crystal	symmetry	system	experimental value	functional	remark	total magnetic moment per atom [μB/atom]
TiTaO$_4$	Cmmm	+0.5% (100) biaxial strain	-	DFT (PBEsol)	-	0.1
Y2Mn2O7	Fd-3m	spins ferromagnetic	Y2Mn2O7 (Fd-3m): saturation moment per atom = 0.4818 μB (powder, 5 K, magnetization versus field)	hybrid DFT (HSE06)	-	0.5
calcite-type NiCO$_3$	-	+1% (0001) biaxial strain	-	DFT (PBE)	-	0.0
MnFePd$_6$	P4/mmm	-	-	DFT (PBEsol)	-	1.1
AuMnP	P-62m	-	-	WC	-	1.1
Mn$_2$CoPd	P4/mmm	-	-	DFT (PBEsol)	-	2.3
Sr$_2$B$_2$CrO$_7$	P$\bar{4}$2$_1$m	-	-	DFT (r2SCAN)	-	0.2
Ti$_3$Mn$_3$Sn$_2$	P$\bar{6}$m2	-	-	DFT (PBE)	doubtful	0.7
ScMnNi$_4$In$_2$	R$\bar{3}$m	+1.5% (0001) biaxial strain	-	DFT (PBE)	-	0.5
Fe$_4$Pt	I4/mmm	-	-	DFT (PBEsol)	-	2.2
TiPS$_3$	R$\bar{3}$	+2% (0001) biaxial strain, out-of-plane dimension fixed	-	PBE+D3(BJ)	-	0.1
Gd$_2$O$_2$Se	I4/mmm	-	-	DFT (r2SCAN)	-	2.8
RbTlCrF$_6$	Imma	-	-	PBE+U	-	0.3
ordered NdAl₀.₅Ga₀.₅O₃	R3̄	biaxial ε∥ = -1.5%, (0001) plane	-	DFT (PBEsol)	-	0.6
TaVW$_2$S$_8$	Pmm2	constrained to the TaNbW$_2$S$_8$ lattice	-	PBE+D3(BJ)	-	0.1
Fe$_3$CoB$_2$	Fmm2	-	-	DFT (PBE)	-	1.1